Computed values

formula; space group; case; functional; result; expt.
W2MoReS8; Pmm2; -; PBE+D3(BJ); formation energy from the elements -0.82 eV atom⁻¹; -
alpha-SeSn; Pnma, #62; two-dimensional (2D) nanosheet, 4 layers; DFT (LDA); E_vac − E_VBM 4.61 eV; SeSn (orthorhombic (GeS-type, Pnma)): ionisation energy = 4.92 eV ((100) face, XPS secondary cut-off)